With rev-vdW-DF2, we obtain for a nanosheet of rhombohedral Pb1 Te3 Ti1 (space group R3m, #160) (1 layer thick) a density of states within about 0.2 eV of the Fermi level of 0.551 states/eV per atom.
Calculations on a neutral In-on-Sb antisite defect (InSb) (next to 4 In) in monoclinic As3 Ga2 In3 Sb2 (space group Cm, #8) (30-site supercell) with DFT-r2SCAN (remark: doubtful) yield a net spin moment of the cell of 0.445 μB and a largest spin moment on one atom of 0.069 μB.
With revPBE, we obtain for the (010) surface of HfTiO4 (space group P21212) (10.2 Å film) an electron affinity of 3.54 eV.
With DFT-PBE, we obtain for rhombohedral Ga1 In1 O6 Sc2 (space group R3, #146) a lattice constant a of 5.336 Å and a lattice constant c of 14.33 Å.
With DFT-PBEsol, we obtain for a film, in (100) orientation, of Mo1 Si4 W1 (film thickness ca. 8 Å, Miller indices {001} in the underlying tetragonal lattice, Ge substitution at the outermost Si positions) a work function of 4.52 eV.
Calculations on orthorhombic Nb1 O4 Ti1 (space group Cmmm, #65) with DFT-r2SCAN (remark: doubtful) yield a density of states within about 0.4 eV of the Fermi level of 0.459 states/eV per atom.
Calculations on trigonal Cd2 I1 P1 (space group P3m1, #156) with DFT-PBEsol (remark: doubtful: the gap is so narrow that the bands may be crossed or inverted) yield a theoretical smallest direct gap of 0.049 eV.
With DFT-PBE, we obtain for tetragonal As1 Fe1 Li1(100) (space group P4/nmm, #129) (slab thickness = 5.7 Å) a spin polarisation near the Fermi level of -18.92 % and a largest spin moment on one atom of 1.822 μB.
Calculations on trigonal Al1 Ga1 N2(11-20) (space group P3m1, #156) (slab thickness = 6.3 Å) with DFT-r2SCAN yield an ionization potential of 6.02 eV.
With DFT-HSE06, we obtain for trigonal Ag1 Cu1 I2(11-20) (space group P3m1, #156) (slab thickness = 10.8 Å) a theoretical band gap of 2.71 eV.
With DFT-PBEsol, we obtain for a nanosheet of Pt1 S4 Sn1 a theoretical band gap of 1.18 eV.
With DFT-r2SCAN, we obtain for a neutral Se interstitial in In4Se3S (space group P3m1) (32-atom cell) a theoretical widest gap near the Fermi level of 0.421 eV and a theoretical gap between filled and empty levels of 0.421 eV.
Calculations on orthorhombic C1 Si7 (space group Amm2, #38) with DFT-r2SCAN yield a lattice constant a of 3.645 Å, a lattice constant b of 7.356 Å and a lattice constant c of 10.39 Å.
Calculations on a sheet of GeBiSbTe4 (space group R3m) (2 layers) with HSE06@PBE (remark: doubtful) yield an ionization potential of 4.85 eV.
Calculations on a neutral Zr-site vacancy (VZr) in monoclinic O4 Ti1 Zr1 (space group Pc, #7) (24-site supercell) with DFT-PBE yield a theoretical widest gap near the Fermi level of 2.812 eV and a theoretical gap between filled and empty levels of 0.000 eV. In the lab, undoped O4 Ti1 Zr1 (alloy, Pbcn) shows a band gap of 3.65 eV (diffuse reflectance at room temperature).
With DFT-PBEsol, we obtain for Sn substituting for Sb (site 1 of 2) in a sheet of GeSb2S2Te2 (25% Sn) a theoretical widest gap near the Fermi level of 0.335 eV and a theoretical gap between filled and empty levels of 0.000 eV.